[r2SCAN meta-GGA] CaPt2AuB [I4mm]: net magnetic moment μ = 0.00 μ_B/atom
[r2SCAN meta-GGA] TiNb₄N₁₀ [No. 123] (remark: the magnetic order is undecided): net magnetic moment μ = 0.04 μ_B/atom
[r2SCAN meta-GGA] actinium phosphide [No. 194]: net magnetic moment μ = 0.00 μ_B/atom
[HSE06 hybrid DFT] zinc blende boron nitride: net magnetic moment μ = 0.00 μ_B/atom
[r2SCAN meta-GGA] orthorhombic silver thiocyanate: net magnetic moment μ = 0.00 μ_B/atom
[r2SCAN+U] Cs2Mo2O7 [Cc]: net magnetic moment μ = 0.00 μ_B/atom
[r2SCAN meta-GGA] ScTi₃B₆C [No. 160]: net magnetic moment μ = 0.00 μ_B/atom
[r2SCAN+rVV10] Hg₄BeSe₅ [No. 82]: net magnetic moment μ = 0.00 μ_B/atom
[r2SCAN+rVV10] Bi₃SbTe₆ [No. 11]: net magnetic moment μ = 0.00 μ_B/atom
[r2SCAN meta-GGA] ScMg₈N₂ [No. 164]: net magnetic moment μ = 0.00 μ_B/atom
[r2SCAN meta-GGA] Cs₄HgGa₁₂Sb₆P₄ [No. 121]: net magnetic moment μ = 0.00 μ_B/atom
[r2SCAN+rVV10] Mg₃HgPo₄ [No. 31]: net magnetic moment μ = 0.00 μ_B/atom
[r2SCAN meta-GGA] Ba₂SnWO₆ [No. 148]: net magnetic moment μ = 0.00 μ_B/atom
[r2SCAN+rVV10] MgSnAsP [No. 24]: net magnetic moment μ = 0.00 μ_B/atom
[r2SCAN+U] WMo₃O₆ [No. 146]: net magnetic moment μ = 0.00 μ_B/atom
[HSE06+D3] Li₅Mg₂Bi₂Sb [No. 160]: net magnetic moment μ = 0.00 μ_B/atom
[r2SCAN meta-GGA] orthorhombic sodium tantalate [No. 62]: net magnetic moment μ = 0.00 μ_B/atom
[r2SCAN meta-GGA] Dy2Au2In [P4/mbm] (remark: 4f moments left out): net magnetic moment μ = 0.00 μ_B/atom
[r2SCAN+U] ZnNiMnF6 [P42nm]: net magnetic moment μ = 0.33 μ_B/atom
[r2SCAN+U] Lu2CoMnO6 [P21/c]: net magnetic moment μ = 0.60 μ_B/atom; vs experiment: saturation moment per atom = 0.6 μB (monoclinic double perovskite, ceramic, in a saturating field, 0.5 K, pulsed-field extraction magnetometry)
[r2SCAN meta-GGA] Ta16CuGa7C4 [R3m]: net magnetic moment μ = 0.00 μ_B/atom
[r2SCAN meta-GGA] CsTi₂SbO₆ [No. 11]: net magnetic moment μ = 0.00 μ_B/atom
[r2SCAN meta-GGA] LiZn₃ [No. 194]: net magnetic moment μ = 0.00 μ_B/atom
[r2SCAN meta-GGA] ScFe₂Ga [No. 139]: net magnetic moment μ = 0.00 μ_B/atom
[r2SCAN meta-GGA] scandium oxysulfide [No. 194]: net magnetic moment μ = 0.00 μ_B/atom
[r2SCAN+rVV10] LiCuIn₂Te₄ [No. 121]: net magnetic moment μ = 0.00 μ_B/atom
[r2SCAN meta-GGA] PtSnO4 [P2/m]: net magnetic moment μ = 0.00 μ_B/atom
[HSE06 hybrid DFT] Ca₂MgAs₂ [No. 36]: net magnetic moment μ = 0.00 μ_B/atom
[r2SCAN meta-GGA] Sr₂AlSn₃ [No. 156]: net magnetic moment μ = 0.00 μ_B/atom
[HSE06 hybrid DFT] cubic pyrochlore calcium pyrotantalate: net magnetic moment μ = 0.00 μ_B/atom
[r2SCANh] KNbWO₆ [No. 216]: net magnetic moment μ = 0.00 μ_B/atom
[r2SCAN meta-GGA] Bi₈Ni₈O₂₃ [No. 31]: net magnetic moment μ = 0.00 μ_B/atom